At the PBEsol level, tetragonal CSi7 (P-4m2) shows a mass density of 2.509 g/cc, a mean distance to the closest neighbouring atom of 2.211 Å, an a of 3.642 Å, a c of 10.41 Å and a mean bond length between the C site and its 4 nearest neighbours of 2.062 Å. At the PBEsol level, tetragonal LaVO4 shows a mass density of 4.705 g/cc, a mean distance to the closest neighbouring atom of 1.837 Å, an a of 7.429 Å, a c of 6.493 Å and an average distance d_avg from La to the 8 nearest atoms of 2.489 Å. In the lab, it shows a = 7.458, c = 6.542 Å (X-ray diffraction).